DFT results

titanium vanadium oxide Ti₂VO₆ (space group P4₂/mnm) by GW (G0W0 from r2SCAN) → computed E_g^dir 1.54 eV, computed E_g (with SOC) 1.52 eV, quasiparticle renormalization factor Z at the VBM 0.67, quasiparticle renormalization factor Z at the CBM 0.69
PrTbO₂Br₂ (space group P4mm) by r2SCAN+rVV10 (remark: 4f levels left out) → computed E_g^dir 4.74 eV
lithium neodymium yttrium selenide Li₃NdY₂Se₆ (space group C2/m) by HSE (remark: 4f levels left out) → computed E_g^dir 2.86 eV
Cu₃AsO₄ (space group I4̄2m) by HSE → computed E_g^dir 0.56 eV, computed E_g (with SOC) 0.40 eV, computed minimum vertical band gap in the presence of SOC 0.49 eV
C4H8O2S2 (space group P21/c) by HSE → computed E_g^dir 5.85 eV, computed E_g (with SOC) 5.70 eV
KFeSeS (space group C2) by r2SCAN+rVV10 → computed E_g^dir 1.29 eV
Cs₂CdV₂O₆Cl₂ (space group Cm) by GW (G0W0 from r2SCAN) → computed E_g^dir 5.65 eV, quasiparticle renormalization factor Z at the VBM 0.76, quasiparticle renormalization factor Z at the CBM 0.74, computed E_g (with SOC) 5.61 eV, computed minimum vertical band gap in the presence of SOC 5.64 eV
MgGa₂TeS₆ (space group C2/c) by HSE → computed E_g^dir 2.37 eV, computed E_g (with SOC) 2.23 eV, computed minimum vertical band gap in the presence of SOC 2.30 eV
thallium erbium magnesium bromide TlErMgBr₆ (space group P3̄1c) by HSE (remark: 4f levels left out) → computed E_g^dir 4.60 eV
C₁₃H₉Cl₂N₅O₂S (space group P1̄) by HSE → computed E_g^dir 4.56 eV, computed E_g (with SOC) 4.52 eV
Sr4Pd4O11 (space group Pm) by HSE → computed E_g^dir 1.12 eV, computed E_g (with SOC) 0.88 eV, computed minimum vertical band gap in the presence of SOC 1.11 eV
potassium lithium silver chloride KLiAgCl₃ (space group P2₁/m) by HSE → computed E_g^dir 4.35 eV, computed E_g (with SOC) 4.32 eV
LuN (space group Fm-3m) by GW (G0W0 from HSE06) → computed E_g^dir 1.87 eV, quasiparticle renormalization factor Z at the VBM 0.78, quasiparticle renormalization factor Z at the CBM 0.82, computed E_g (with SOC) 1.10 eV, computed minimum vertical band gap in the presence of SOC 1.79 eV [experiment: smallest direct gap = 1.6 eV (optical interband edge), band gap = 1.6 eV (rock-salt)]
rubidium lanthanum cerium sulfide Rb₂La₂CeS₆ (space group C2/m) by HSE → computed E_g^dir 2.52 eV, computed E_g (with SOC) 2.44 eV
Na₂(OH)I (space group P2₁/m) by HSE → computed E_g^dir 3.87 eV, computed E_g (with SOC) 3.76 eV, computed minimum vertical band gap in the presence of SOC 3.76 eV
zinc gallium tantalum nitride Zn₂GaTaN₄ (space group Pmn2₁) by HSE → computed E_g^dir 3.99 eV, computed E_g (with SOC) 3.86 eV, computed minimum vertical band gap in the presence of SOC 3.99 eV